SOGGA run on TiCo2Ge (P42/mmc) finished: magnetic moment per atom = 0.39 Bohr magnetons per atom [experimental value: TiCo2Ge (phase not stated): saturation moment per atom 0.485 μB (at 4.2 or 5 K)]
TASK run on LaCrO3 (Imma) finished: magnetic moment per atom = 0.00 Bohr magnetons per atom
HLE17 run on NaMnO2 (P2/c), +1.5% uniaxial strain along [001] finished: magnetic moment per atom = 0.00 Bohr magnetons per atom
WC run on triclinic Mn-Au-Ag compound MnAu2Ag6 (No. 2), -2% uniaxial strain along [100] finished: magnetic moment per atom = 0.47 Bohr magnetons per atom
vdW-DF2 run on trigonal VMo2Se2Te4 (No. 156) finished: magnetic moment per atom = 0.12 Bohr magnetons per atom
r2SCAN run on trigonal SrFe2Se6 (strontium iron selenide) (No. 162), at 1.5 GPa (remark: doubtful: it relaxed to a cell whose proportions differ from the given one's by over 8%) finished: magnetic moment per atom = 0.53 Bohr magnetons per atom
PBEsol run on CsKMoOF5 (Imm2), +1% biaxial strain in the (010) plane finished: magnetic moment per atom = 0.11 Bohr magnetons per atom
LDA+SOC run on hexagonal Fe-Co-Mn compound FeCo4Mn (No. 191) (remark: doubtful) finished: magnetic moment per atom = 0.57 Bohr magnetons per atom
HLE17 run on trigonal BaMn2F6 (barium manganese fluoride) (No. 162) finished: magnetic moment per atom = 1.11 Bohr magnetons per atom
TM run on Ti2RuRhCo2Al2 (P-4m2) finished: magnetic moment per atom = 0.12 Bohr magnetons per atom
WC run on tetragonal NpRu2Si2 (neptunium ruthenium silicide) (No. 139) finished: magnetic moment per atom = 0.69 Bohr magnetons per atom
HISS run on monoclinic Co-Pt-Ni compound Co6PtNi (No. 12) finished: magnetic moment per atom = 1.61 Bohr magnetons per atom
r2SCAN+rVV10 run on trigonal InSnCrF6 (indium tin chromium fluoride) (No. 143) (remark: doubtful) finished: magnetic moment per atom = 0.33 Bohr magnetons per atom
PBEsol run on rhombohedral PuO (plutonium oxide) (No. 166) finished: magnetic moment per atom = 0.00 Bohr magnetons per atom
PBEsol run on Mn2FeNi6 (C2/m) finished: magnetic moment per atom = 1.19 Bohr magnetons per atom
LDA run on cubic Rb3CrTe4 (rubidium chromium telluride) (No. 217), -1.5% biaxial strain in the (001) plane finished: magnetic moment per atom = 0.13 Bohr magnetons per atom
PBEsol run on CrCo2Sn (Fm-3m) finished: magnetic moment per atom = 1.00 Bohr magnetons per atom
HSEsol run on DyHO2 (P21/m) finished: magnetic moment per atom = 1.25 Bohr magnetons per atom
r2SCAN-L run on orthorhombic Co-Pt-Cu compound CoPt2Cu3 (No. 47), +0.5% biaxial strain in the (001) plane finished: magnetic moment per atom = 0.40 Bohr magnetons per atom
BLYP+SOC run on MnCo3 (P63/mmc), +2% biaxial strain in the (0001) plane (remark: doubtful) finished: magnetic moment per atom = 0.00 Bohr magnetons per atom [experimental value: unstrained Co0.75Mn0.25 (alloy, Fm-3m): saturation moment per atom 0.5 μB (magnetisation)]
LDA run on Mn4SnSe8 (R-3m), spins ferromagnetic finished: magnetic moment per atom = 1.06 Bohr magnetons per atom
WC run on orthorhombic Fe-Rh-Pt-Ni compound FeRhPtNi (No. 47) finished: magnetic moment per atom = 1.18 Bohr magnetons per atom
HSE06 run on orthorhombic CoC4N2H4I2 (No. 65) finished: magnetic moment per atom = 0.08 Bohr magnetons per atom
HSE06 run on Ag2Cu2CrTe4 (C2/m) finished: magnetic moment per atom = 0.30 Bohr magnetons per atom